## alpha-CsCl in Pm-3m
PBE results
Hill shear modulus: 7.84 GPa
E_VRH: 19.91 GPa
C11: 33.51 GPa
C12: 4.92 GPa
C44: 5.12 GPa
Hill-averaged Poisson ratio: 0.270
experiment: shear modulus = 9.91 GPa (CsCl structure, polycrystal, 298 K, Voigt-Reuss-Hill average of single-crystal constants, from single-crystal elastic constants), Young's modulus = 25 GPa, C11 = 36.44 GPa (single crystal, 298 K), C12 = 8.82 GPa (CsCl type, single crystal, 298 K), C44 = 8.07 GPa (cubic, single crystal, 298 K), Poisson's ratio = 0.264 (isotropic value compiled from measured elastic data)

## TiRuNiAl(1 1 0) surface in P4mm, 4.3 Å film
LDA results
WF: 4.78 eV

## B6P in R-3m, C_B (next to 5 B and 1 P), 1 in 24
r2SCAN results
substitutional energy: 3.11 eV

## PtPdSi in I-4m2, Ag_Pt, 1 in 8
PBEsol results
D(E) averaged from about 0.4 eV below to about 0.4 eV above EF: 0.433 states/eV per atom

## B1 ZnO(1 1 0) surface, 7.6 Å film
PET-OMat-S (machine-learned potential) results
E_surf: 1.41 J/m²

## B2 ZrRu in Pm-3m, (110) surface, 9.1 Å film
LDA results
WF: 4.49 eV

## Bi2Sb4Se3Te6 in C2/m
PBE+D3(BJ) results
a-axis length: 21.97 Å
unit-cell parameter b: 4.224 Å
unit-cell parameter c: 10.97 Å
ρ: 6.947 g/cm3
⟨dNN⟩: 2.993 Å
conventional unit cell angle β: 116.4 degrees

## B3N2P in P3m1, C_N (site 2 of 2), 1 in 8
PW91 results
D(E) averaged from about 0.4 eV below to about 0.4 eV above EF: 0.043 states/eV per atom

## PbCdBr4 in P2/m, V_Cd[0], 24-atom cell, from the pure elements
rev-vdW-DF2 results
defect formation energy: 3.80 eV

## Sc2O3(1 0 0) surface in C2/m, 22.5 Å film
rigid-ion Morse (force field) results
E_surf: 1.71 J/m²

## CsGaS2-mC16 in C2/c
PBE results
smallest interatomic separation: 2.325 Å

## In2S3 in P6_1, Ga_In (5-fold site), 1 in 12
LDA results
remark: doubtful: it includes the strain energy of another functional's geometry
substitutional energy: -0.05 eV

## ZrW2 in Fd-3m, W_Zr[0], 24-atom cell
r2SCAN results
mean outward relaxation of the nearest neighbours around the defect: -0.018 Å
largest displacement of a host atom: 0.021 Å

## In5Ga3Al2Sb10 in Pm
r2SCAN results
volume per atom: 32.1 Å^3/atom

## PtSTe(11-20) surface in P3m1, 3.8 Å film
r2SCAN results
IP: 4.89 eV

## rock-salt SrSe
PBEsol results
calculated bandgap: 2.07 eV
experiment: optical gap = 3.73 eV (NaCl type, 300 K, absorption edge)

## Mo2Re(1 0 0) surface in Fmmm, 4.7 Å film
vdW-DF-cx results
E_surf: 4.05 J/m²

## RuIrCo3 in Cm
PET-OMat-S (machine-learned potential) results
Hill shear modulus: 130.6 GPa
E_VRH: 304.8 GPa
Hill-averaged Poisson ratio: 0.166

## W2MoS4Se2 in Cm, sheet, 1 layer
r²SCAN+D3(BJ) results
conduction band minimum below the vacuum level: 3.96 eV

## Ta2WSi6 in C222, (001) surface, 19.6 Å film
r2SCAN results
WF: 4.00 eV

## BaCd2SbBi(11-20) surface in P3m1, 9.9 Å film
revPBE results
calculated minimum direct energy gap: 0.610 eV

## Al5PAs3Sb in R3m
PBE results
a-axis length: 4.090 Å
unit-cell parameter c: 50.17 Å
ρ: 3.512 g/cm3
⟨dNN⟩: 2.473 Å
smallest interatomic separation: 2.389 Å

## NiSBr in Pmmn, 2D slab, 1 layer
optB88-vdW results
WF: 5.50 eV

## LuTlPI in R3m, 2D slab, 3 layers
rev-vdW-DF2 results
cleavage energy Ecl: 0.30 J/m²

## B4SbP3 in P-43m, neutral B vacancy, 32-atom cell
HSE06 results
remark: doubtful
total spin magnetic moment of the cell: 0.249 μ_B
maximum atom-resolved spin moment: 0.017 μ_B

## m-HfO2(0 1 0) surface, 7.8 Å film
PBE0@PBE results
IP: 5.39 eV

## TiTaC, thin (11-20)-oriented layer, about 9 Å thick, with V for the outermost Ta
PBE results
WF: 3.30 eV

## Cu2HfP2 in P-3m1, O_P, 1 in 12
PBEsol results
remark: doubtful
substitutional energy: -0.84 eV

## β-LiAl(1 1 0) surface, 11.2 Å film
r²SCAN+D3(BJ) results
WF: 4.10 eV

## WS2, neutral W vacancy in a sheet, 36-atom cell
HSE06 results
calculated width of the largest electronic gap close to EF: 0.956 eV
calculated HOMO-LUMO energy gap ΔEHL: 0.787 eV

## CsKSe(1 1 0) surface in F-43m, 8.5 Å film
revTPSS results
remark: doubtful: it includes the strain energy of another functional's geometry
E_surf: 0.17 J/m²

## ScInN2 in Pmmn
PBEsol results
volume per atom: 11.9 Å^3/atom